First-principles data

Calculations on Tl₂Se₅ (No. 87) with PET-OMAD-S (machine-learned potential) (remark: without LO-TO splitting) yield a highest optical phonon frequency at Γ of 200 cm⁻¹. With r²SCAN, we obtain for Mg₃BeSeTe₃ (No. 25) (remark: without LO-TO splitting) a highest optical phonon frequency at Γ of 429 cm⁻¹. Experiment gives unstrained Sb2Se3 (orthorhombic Pbnm, Pnma) a highest zone-centre phonon of 213.3 cm⁻¹ (single crystal, Raman spectroscopy). Calculations on orthorhombic Sb₂Se₃ (biaxially strained by -1% in the (100) plane) with HSE06+D3 (remark: without LO-TO splitting) yield a highest optical phonon frequency at Γ of 242 cm⁻¹. Calculations on ordered Ga₀.₂₅Al₀.₇₅P₀.₂₅As₀.₇₅ (No. 8) (biaxially strained by -1.5% in the (010) plane) with PBEsol (remark: without LO-TO splitting) yield a highest optical phonon frequency at Γ of 427 cm⁻¹. With PBEsol, we obtain for Ti2CuPdGa2 (P-6m2) (remark: without LO-TO splitting) a highest optical phonon frequency at Γ of 302 cm⁻¹. With MACE-MPA-0 (machine-learned potential), we obtain for Al₄Sn (No. 87) (remark: without LO-TO splitting) a highest optical phonon frequency at Γ of 230 cm⁻¹. With PBEsol, we obtain for RbSrCaO6I (R3) (at 10 GPa) (remark: without LO-TO splitting) a highest optical phonon frequency at Γ of 758 cm⁻¹. Calculations on FrBrCl (No. 12) (external pressure of 4 GPa) with r²SCAN (remark: without LO-TO splitting) yield a highest optical phonon frequency at Γ of 262 cm⁻¹. With r²SCAN, we obtain for MgY3C (Pm-3m) (+3% uniaxial strain along [110], other dimensions held) (remark: without LO-TO splitting) a highest optical phonon frequency at Γ of 282 cm⁻¹. Calculations on LiLu₂RuO₆ (No. 14) (-1.6% [010] uniaxial strain) with r²SCAN (remark: without LO-TO splitting) yield a highest optical phonon frequency at Γ of 693 cm⁻¹. Calculations on ordered Sr₀.₅Ca₀.₅Sc₂O₄ (No. 216) (biaxially strained by +2.25% in the (110) plane) with HSE06 (remark: without LO-TO splitting) yield a highest optical phonon frequency at Γ of 633 cm⁻¹. Calculations on MnRuP₄ (No. 10) with PBEsol (remark: without LO-TO splitting) yield a highest optical phonon frequency at Γ of 456 cm⁻¹.